First-principles data

We ran HSE06@PBE on a LaSiGeTaO8(100) slab (I-4m2, no. 119) (3.5 Å film) and found that its computed smallest direct gap is 3.957 eV.
When HfCoNiSi2 (P4/nmm, no. 129) is calculated with PET-OMat-S (machine-learned potential), the elastic constant C44 is 97.73 GPa, the Poisson's ratio (Hill average) is 0.299, the longitudinal speed of sound in a polycrystal is 5.794 km/s, the transverse speed of sound in a polycrystal is 3.103 km/s and the elastic Debye temperature is 433.8 K.
When an anti-CdI2-type CTa2(11-20) slab (7.7 Å film) is calculated with PET-OMAD-S (machine-learned potential), the surface energy is 3.59 J/m².
We ran PET-MAD-S 1.6 (machine-learned potential) on a NbSiC2(11-20) slab (P6_3mc, no. 186) (4.8 Å film) and found that its surface energy is 1.97 J/m².
When an Au4N3F3(100) slab (C2, no. 5) (9.0 Å film) is calculated with DFT (PBE), the mean distance to the nearest neighbour is 1.984 Å, the distance between the film's outermost nuclei is 9.036 Å and the shortest distance between two atoms is 1.855 Å.
We ran DFT (PBEsol) on a zincblende titanium carbide(110) slab (F-43m, no. 216) (5.0 Å film) and found that its mean distance to the nearest neighbour is 1.974 Å, its distance between the film's outermost nuclei is 3.192 Å and its shortest distance between two atoms is 1.966 Å.
We ran r2SCAN+rVV10 on B on the Si site (4-fold site) in Si3Se2O4 (C2, no. 5) (1 in 9) (remark: doubtful: it includes the strain energy of another functional's geometry) and found that its substitution energy is 2.20 eV.
We ran DFT (PBEsol) on a sheet of Al2SeS (R3m) (1 layer) (remark: doubtful) and found that its electron affinity is 4.04 eV.
We ran DFT (PBE) on a Si2GeN4(010) slab (P2_1/m, no. 11) (4.4 Å film) and found that its electron affinity is 5.18 eV.
When TiTaSi4 (P2_1/m, no. 11) is calculated with RPBE, the density of states within about 0.4 eV of the Fermi level is 0.397 states/eV per atom.
When a Na2TaNbO6(11-20) slab (R-3, no. 148) (5.5 Å film) is calculated with DFT (PBEsol), the electron affinity is 2.56 eV.
When a slab cut parallel to the (110) plane of AlAs (aluminum arsenide) (about 14 Å thick, with Sb for the outermost As) is calculated with PBEsol+D3(BJ), the electron affinity is 4.54 eV.
When a sheet of Sb2Se3 (Pnma) (2 layers) is calculated with r2SCAN+D3(BJ), the electron affinity is 4.15 eV. Experiment gives Sb2Se3 (Pnma) an electron affinity of 4.15 eV.
We ran rVV10 on a Mn2FeGe(100) slab (Ama2, no. 40) (8.3 Å film) and found that its density of states within about 0.2 eV of the Fermi level is 1.028 states/eV per atom, its spin polarisation near the Fermi level is -3.98 % and its largest spin moment on one atom is 2.531 μB.
We ran DFT (PBE) on a tetragonal STO(100) slab (11.1 Å film) and found that its computed smallest direct gap is 2.507 eV. As measured, bulk SrTiO3 (perovskite, I4/mcm) has a band gap of 3.26 eV (single crystal, 3 K, optical absorption).
We ran DFT (LDA) on HfZrGe2O8 (I-4m2, no. 119) and found that its formation energy is -2.91 eV per atom.
When AlIn2GaN4 (Cm, no. 8) is calculated with DFT (PBEsol), the hole mass (harmonic mean over directions) is 0.249 m_e.
We ran DFT (PBE) on the neutral Mg vacancy in wurtzite magnesium telluride (P6_3mc, no. 186) (36-atom cell, Te-rich) and found that its formation energy is 2.21 eV.
We ran DFT (LDA) on the neutral Si vacancy (site 4 of 6) in SiGe (P1, no. 1) (24-atom cell) and found that its net spin moment of the cell is 0.020 μB and its largest spin moment on one atom is 0.007 μB.
We ran optB88-vdW on a neutral Hf vacancy (site 3 of 3) in Hf5NbC6 (P-3m1) (48-atom cell) and found that its density of states within about 0.4 eV of the Fermi level is 0.218 states/eV per atom.
When Hf on the Sc site in B2 ScAl (1 in 16) is calculated with DFT (PBEsol), the substitution energy is 0.52 eV.
When a two-dimensional crystal of InGaS2 is calculated with DFT (LDA), the ionization energy is 6.44 eV.
We ran DFT (PBEsol) on the neutral N vacancy (next to 1 B) in AlBN2 (P3m1, no. 156) (36-atom cell) and found that its largest shift of a host atom is 0.165 Å.
When Be3CdS3Se (R3m) is calculated with DFT (r2SCAN), the formation energy is -0.94 eV per atom.
We ran DFT (PBE) on a BaSrF4(100) slab (Pmn2_1, no. 31) (8.0 Å film) and found that its surface energy is 0.40 J/m².
When an Al2NP(11-20) slab (P3m1, no. 156) (8.7 Å film) is calculated with DFT (PBEsol), the ionization energy is 5.08 eV.
When a CuPt-type Ga2AsSb(11-20) slab (4.2 Å film) is calculated with revPBE, the computed band gap is 1.38 eV. Measurements on bulk GaAs0.5Sb0.5 (alloy, F-43m) find a band gap of 0.81 eV.
When the (11-20) surface plane of AgInTe2 (silver indium telluride) (R3m, no. 160) (8.8 Å film) is calculated with PW91, the ionization energy is 4.58 eV.
When a TaWMo2Si8(010) slab (Cmm2, no. 35) (7.9 Å film) is calculated with r2SCAN+rVV10, the work function is 4.52 eV.
We ran DFT (PBEsol) on Ag on the Mg site in antifluorite magnesium germanide (1 in 32) (remark: doubtful) and found that its substitution energy is 0.65 eV.
When an In2GaAs3(100) slab (I-4m2, no. 119) (4.2 Å film) is calculated with DFT (LDA), the mean distance to the nearest neighbour is 2.482 Å, the distance between the film's outermost nuclei is 2.713 Å and the shortest distance between two atoms is 2.380 Å.
When bcc iron is calculated with MEAM (force field), the volume is 11.7 Å³ per atom. Experimentally, Fe (Im-3m) has a volume of 11.64 Å³/atom (10 K, diffraction).